r2SCAN meta-GGA predicts that Ag2Tl2SiS4 (space group Ibam) has an ion-clamped dielectric constant (r²SCAN) of 7.23.
r²SCAN+rVV10 predicts that Zn2GeSiSb4 (space group I-4) has a net magnetization of 0.00 μ_B/atom.
DD-RSH-CAM with spin-orbit coupling predicts that cesium calcium iodide (space group Cmcm) has a calculated band gap E_g of 5.54 eV.
r²SCAN, from the optical spectrum predicts that SnInAu2Li4 (space group P-4m2) has a plasma frequency of the Drude term of 6.36 eV.
r2SCAN meta-GGA predicts that Al2TaSi (space group I4/mmm) has a mass per unit volume of 7.25 g cm⁻³, a ΔE vs. competing phases of 131 meV atom⁻¹, a cohesive energy (E_coh) of 5.18 eV per atom and a DOS(E_F) of 0.34 per eV per atom.
r2SCAN meta-GGA gives OsWTa2 (space group Fm-3m) a mass per unit volume of 18.73 g cm⁻³, a ΔE vs. competing phases of -39 meV atom⁻¹, a cohesive energy (E_coh) of 8.35 eV per atom and a DOS(E_F) of 0.23 per eV per atom.
r2SCAN meta-GGA predicts that Be2NiCo (space group Fm-3m) has a mass per unit volume of 6.60 g cm⁻³, a ΔE vs. competing phases of -4 meV atom⁻¹, a cohesive energy (E_coh) of 4.60 eV per atom and a DOS(E_F) of 0.33 per eV per atom.
r2SCAN meta-GGA predicts that zircon-type lutetium arsenate (remark: without LO-TO splitting) has a maximum zone-center phonon frequency (no LO-TO splitting) of 895 cm^-1. As measured, it has a highest zone-centre phonon of 905 cm⁻¹ (polarised Raman).